[GFN1-xTB (tight binding)] rock-salt TiN: mean atomic volume = 9.2 Å³/atom [observed: volume 9.51 Å³/atom (diffraction)]
[DFT (PBEsol)] CdCu₆In [P-6m2]: mean atomic volume = 13.4 Å³/atom
[hybrid DFT (HSE06)] Mg2Sb3As [C2]: mean atomic volume = 29.1 Å³/atom
[DFT (r2SCAN)] ZnBeAsH [P3m1]: mean atomic volume = 13.0 Å³/atom
[BEEF-vdW] HfTi₂InB [P4/mmm]: mean atomic volume = 17.4 Å³/atom
[DFT (PBEsol)] PbO2 [I41/amd], +1.5% biaxial strain in the (100) plane: mean atomic volume = 16.4 Å³/atom [observed: unstrained PbO2 (P42/mnm): volume 13.88 Å³/atom (diffraction)]
[DFT (r2SCAN)] Li2ZnBr3Cl [Cm]: mean atomic volume = 26.2 Å³/atom
[DFT (PBEsol)] MgHg2SSe2 [P3m1]: mean atomic volume = 21.3 Å³/atom
[DFT (r2SCAN)] Ir4BiSb3P4 [P1]: mean atomic volume = 19.0 Å³/atom
[MACE-MPA-0 (machine-learned potential)] CaTaO3 [Imma]: mean atomic volume = 12.6 Å³/atom
[PET-OMAD-S+D3(BJ) (machine-learned potential)] ordered Ge₀.₅Si₀.₅C [P-6m2], +0.5% [1-100] uniaxial strain: mean atomic volume = 14.1 Å³/atom
[hybrid DFT (HSE06)] Rb₂AgZrOF₅ [I4mm]: mean atomic volume = 18.6 Å³/atom
[r2SCAN-L] CdLuAsS [R3m]: mean atomic volume = 28.8 Å³/atom
[PET-OMAD-S (machine-learned potential)] β-Bi₂Ti₄O₁₁, +0.5% [010] uniaxial strain: mean atomic volume = 12.1 Å³/atom [observed: unstrained Bi2Ti4O11 (C2/m): volume 12.24 Å³/atom (diffraction)]
[hybrid DFT (HSE06)] ZrRhAu2 [P4/mmm]: mean atomic volume = 17.1 Å³/atom
[hybrid DFT (HSE06)] In₃SbS₃ [Cm]: mean atomic volume = 31.5 Å³/atom
[r2SCAN+rVV10] Ru₂CoAl₃ [P4/mmm]: mean atomic volume = 12.6 Å³/atom
[MACE-MPA-0 (machine-learned potential)] ZrSi₂ [P6₄22]: mean atomic volume = 16.2 Å³/atom [observed: ZrSi2 (Cmcm): volume 16.79 Å³/atom (diffraction)]
[DFT (LDA)] Sc₂GeTe [R3m]: mean atomic volume = 21.9 Å³/atom
[BEEF-vdW] VTiSiC₃ [P3m1]: mean atomic volume = 11.8 Å³/atom
[r2SCAN+D3(BJ)] SrAl₂SnO₆ [R-3]: mean atomic volume = 13.2 Å³/atom
[DFT (LDA)] Cs₂TaOBrCl₄ [I4mm]: mean atomic volume = 27.0 Å³/atom
[PET-OMAD-S (machine-learned potential)] Y₃PdZn₂ [P-3m1]: mean atomic volume = 21.4 Å³/atom
[DFT (r2SCAN)] YIr2Ga2 [I4/mmm]: mean atomic volume = 17.7 Å³/atom
[TM] MgV₂O₆ [C2/m], at 16 GPa: mean atomic volume = 9.8 Å³/atom [observed: MgV2O6 (C2/m) at ambient pressure: volume 11.28 Å³/atom (diffraction)]
[DFT (r2SCAN)] B19 WIr [Pmma], +0.75% biaxial strain in the (100) plane: mean atomic volume = 15.0 Å³/atom [observed: unstrained WIr (Pmma): volume 14.78 Å³/atom (diffraction)]
[DFT (r2SCAN)] AgInZrSe₃ [P2₁/m]: mean atomic volume = 25.6 Å³/atom
[DFT (PBEsol)] MnSi₂ [P4/mmm]: mean atomic volume = 12.7 Å³/atom
[AM05] B₃N₂P [I-4m2], +4.5% [100] uniaxial strain: mean atomic volume = 7.8 Å³/atom
[SCAN] KSbS₂ [P-3m1]: mean atomic volume = 26.1 Å³/atom
[PET-OMat-S (machine-learned potential)] CaMg₂P₂ [P-3m1], -1.2% [0001] uniaxial strain: mean atomic volume = 21.6 Å³/atom
[DFT (r2SCAN)] Cu₂NiSiO₄ [P2/m]: mean atomic volume = 10.0 Å³/atom